Computed values

NiIr<sub>8</sub> (space group No. 139), +1.5% axial strain in the [100] direction by GGA-PBEsol → DOS near E<sub>F</sub> (about ±0.2 eV) 1.077 states/eV per atom, strain energy per atom 5.032 meV per atom, longitudinal stress in uniaxial tension (+) or compression (−) 7.538 GPa
IrRuO<sub>4</sub> (space group No. 65), +2% axial strain in the [010] direction by OFR2 → DOS near E<sub>F</sub> (about ±0.2 eV) 0.472 states/eV per atom, strain energy per atom 5.340 meV per atom, longitudinal stress in uniaxial tension (+) or compression (−) 8.296 GPa
RuCoAg2Al6 (space group P3m1) by GGA-PBEsol → DOS near E<sub>F</sub> (about ±0.2 eV) 0.348 states/eV per atom
Ag<sub>3</sub>Nb<sub>5</sub> (space group No. 35) by MS0 → DOS near E<sub>F</sub> (about ±0.2 eV) 0.793 states/eV per atom
SmNiRuGe2 (space group I-4m2) by HSE (remark: doubtful: the run may have ended in a false, metastable or unconverged electronic or spin state) → DOS near E<sub>F</sub> (about ±0.2 eV) 0.361 states/eV per atom, spin polarization around the Fermi energy 33.72 %, largest local magnetic moment (spin contribution) 5.804 Bohr magnetons
CoIrRu<sub>4</sub>Si<sub>2</sub> (space group No. 115) by v2-sregTM → DOS near E<sub>F</sub> (about ±0.2 eV) 0.926 states/eV per atom, spin polarization around the Fermi energy -14.71 %, largest local magnetic moment (spin contribution) 1.307 Bohr magnetons
Hg4ZnSe5 (space group R-3m) by r²SCAN → DOS near E<sub>F</sub> (about ±0.2 eV) 0.417 states/eV per atom
B2 AuTi (space group No. 221), at p = 7.5 GPa by AM05 → DOS near E<sub>F</sub> (about ±0.2 eV) 1.645 states/eV per atom, mean Fermi velocity ⟨v<sub>F</sub>⟩ 2.773 10⁵ m/s, largest local magnetic moment (spin contribution) 0.000 Bohr magnetons [experiment: AuTi (orthorhombic Pmma) at ambient pressure: ordered moment 0.15 μB (for Ti, neutron diffraction)]